Calculated properties

Calculations on LiBi intermetallic (space group No. 194) with WC (remark: doubtful: it includes the strain energy of another functional's geometry) yield a formation energy of -0.20 eV/atom.

Calculations on Al3PAs2 (space group Immm) with rVV10 yield a volume of 18.4 Å³/atom.

Calculations on Ta2TiMoSi4 (space group Pmm2) (+0.5% uniaxial strain along [010]) with r2SCAN+SOC yield a computed band gap of 0.00 eV.

With DFT-r2SCAN, we obtain for Ba₂Sr₂TiGeS₈ (space group No. 6) a volume of 27.1 Å³/atom.

With DFT-PBEsol, we obtain for KInS2 (space group Pccn) (on the lattice of AgInS2) (remark: doubtful: a control may not isolate what it is meant to, or may not be quite as described) an onset of strong absorption (10 per μm) of 3.058 eV, a reflectance at 589 nm of 21.81 %, a refractive index at 589 nm of 2.752, an extinction coefficient at 589 nm of 0.050, a refractive index at 193 nm of 1.879 and an extinction coefficient at 193 nm of 1.820.

With DFT-r2SCAN, we obtain for Cs₄Li₂PBi (space group No. 38) a mean electron effective mass of 0.21 m_e.

Calculations on Zr₃Ni₄Ge₂Si₂ (space group No. 71) with DFT-HSE06 yield a volume of 14.4 Å³/atom.

With DFT-r2SCAN, we obtain for Y₄BSeS₂ (space group No. 74) (Imma-ordered, unlike-pair fraction 46%) a density of states within about 0.4 eV of the Fermi level of 0.277 states/eV per atom and an energy relative to the Cmmm order of 44.19 meV/atom.

Calculations on LaYO₃ (lanthanum yttrium oxide) (space group No. 187) with DFT (LDA) yield a hole mass (harmonic mean over directions) of 1.530 m_e.

Calculations on Fe₂WCSn (space group No. 123) with DFT-r2SCAN yield a volume of 13.1 Å³/atom.

With optB88-vdW, we obtain for Ga3PAs2 (space group C2/m) (C2/m order with 50% unlike pairs) (remark: doubtful: it includes the strain energy of another functional's geometry) an energy relative to the C2/m order with 56% unlike pairs of -3.715 meV/atom.

Calculations on Y₄SnPTe₂ (space group No. 10) with DFT-r2SCAN yield a density of states within about 0.2 eV of the Fermi level of 0.286 states/eV per atom.

With DFT-PBE, we obtain for tetragonal Ba-122 (space group No. 139) a lattice constant a of 3.984 Å and a lattice constant c of 12.70 Å. Experimentally, it has a = 3.961, c = 13.02 Å (293 K, diffraction).

With DFT-r2SCAN, we obtain for AgAuAl intermetallic (space group No. 42) a density of states within about 0.4 eV of the Fermi level of 0.232 states/eV per atom.

With DFT-HSE06, we obtain for Zr₂Pt₆B (zirconium platinum boride) (space group No. 225) a computed band gap of 0.00 eV.

With DFT (LDA), we obtain for NiCu₄S₅ (nickel copper sulfide) (space group No. 82) a density of states within about 0.2 eV of the Fermi level of 0.813 states/eV per atom.